Simulation summary

Task: estimate the DFT-PBEsol result for greenockite (cadmium sulfide) (remark: doubtful).
Answer: static dielectric constant 9.6
Experimentally, it has a static permittivity of 9.5 (single crystal, surface-wave substrate).

Q: What does DFT-PBEsol give for trigonal Sr3Al3Si2VO14 (space group P321, #150)?
A: The static dielectric constant is 35.2.

Q: What does DFT-PBEsol give for RbKZnTe (space group F-43m)?
A: The static dielectric constant is 15.2.

Q: What does DFT-PBEsol give for SnMg2F6 (space group P-62m) (-1% uniaxial strain along [0001])?
A: The static dielectric constant is 13.4.

Task: estimate the DFT-PBEsol result for cubic lutetium fluoride (space group Pm-3m, #221) (+2.4% [001] uniaxial strain).
Answer: static dielectric constant 6.6
In the lab, unstrained LuF3 (Pnma) shows a static permittivity of 9.093 (along a, 295 K, polarized infrared reflectance).

Q: What does DFT-PBEsol give for tetragonal Ag2LiSbSe4 (space group P-42m, #111) (remark: doubtful)?
A: The static dielectric constant is 5.9.

Q: What does DFT-PBEsol give for hexagonal BiSnRb (space group P6_3mc, #186) (remark: doubtful)?
A: The static dielectric constant is 22.1.

Task: estimate the DFT-PBEsol result for orthorhombic ordered Ta0.5Nb0.5N (space group Imm2, #44) (-2% (001) biaxial strain) (remark: doubtful).
Answer: static dielectric constant 23.5

Q: What does DFT-PBEsol give for trigonal Bi2UO6 (space group P-3m1, #164) (+2% (0001) biaxial strain)?
A: The static dielectric constant is 43.7.

Q: What does DFT-PBEsol give for orthorhombic NbCa3N3 (space group Cmcm, #63) (remark: doubtful)?
A: The static dielectric constant is 20.3.

Q: What does DFT-PBEsol give for rhombohedral Tl3AsS3 (space group R3m, #160) (-1.6% (0001) biaxial strain) (remark: doubtful)?
A: The static dielectric constant is 25.7.

Q: What does DFT-PBEsol give for Na2BaSiSe4 (space group I-42m)?
A: The static dielectric constant is 11.4.

Q: What does DFT-PBEsol give for SnGe4SiN8 (space group I-4)?
A: The static dielectric constant is 13.1.

Q: What does DFT-PBEsol give for tetragonal CdBeGeO4 (space group I-4, #82)?
A: The static dielectric constant is 8.4.

Q: What does DFT-PBEsol give for rhombohedral RbBrF2 (space group R-3m, #166)?
A: The static dielectric constant is 5.3.

Q: What does DFT-PBEsol give for Sr2LuNbO6 (space group C2/m)?
A: The static dielectric constant is 39.6.

Task: estimate the DFT-PBEsol result for trigonal CdGeTeO6 (space group P312, #149).
Answer: static dielectric constant 10.9

Task: estimate the DFT-PBEsol result for cubic IrTiLiSi (space group F-43m, #216).
Answer: static dielectric constant 29.5

Task: estimate the DFT-PBEsol result for trigonal IrMgCsCl6 (space group P312, #149).
Answer: static dielectric constant 5.4

Q: What does DFT-PBEsol give for cubic perovskite barium zirconate (initial space group: Pm-3m)?
A: The static dielectric constant is 72.0.
Experimentally, BaZrO3 (Pm-3m) has a static permittivity of 43 (ceramic, at 1 MHz).

Task: estimate the DFT-PBEsol result for trigonal Hf2Al2BaO8 (space group P-3, #147).
Answer: static dielectric constant 7.1

Q: What does DFT-PBEsol give for AgReO4 (space group I41cd)?
A: The static dielectric constant is 7.8.

Q: What does DFT-PBEsol give for cubic magnesium telluride (space group F-43m, #216) (+1% (110) biaxial strain)?
A: The static dielectric constant is 8.0.
Experiment gives unstrained MgTe (β, wurtzite, P63mc) a static permittivity of 6.1.

Task: estimate the DFT-PBEsol result for rhombohedral LiK2Rb3As2 (space group R-3m, #166) (remark: doubtful).
Answer: static dielectric constant 17.0

Task: estimate the DFT-PBEsol result for CdAl2O4 (space group P-42m).
Answer: static dielectric constant 6.7

Q: What does DFT-PBEsol give for CuGaClBr3 (space group P1)?
A: The static dielectric constant is 5.6.

Q: What does DFT-PBEsol give for triclinic SnAgCl3 (space group P1, #1)?
A: The static dielectric constant is 15.6.

Task: estimate the DFT-PBEsol result for tetragonal UAg2F8 (space group I4/mmm, #139) (remark: doubtful).
Answer: static dielectric constant 8.9

Task: estimate the DFT-PBEsol result for monoclinic InCsAs (space group C2/m, #12) (remark: doubtful).
Answer: static dielectric constant 14.2

Task: estimate the DFT-PBEsol result for trigonal BeHgMgS3 (space group P3m1, #156) (remark: doubtful).
Answer: static dielectric constant 11.7

Q: What does DFT-PBEsol give for CaBeAsH (space group P3m1)?
A: The static dielectric constant is 15.1.

Task: estimate the DFT-PBEsol result for tetragonal Zr2N2O (space group I4/mmm, #139) (+3% (100) biaxial strain).
Answer: static dielectric constant 15.7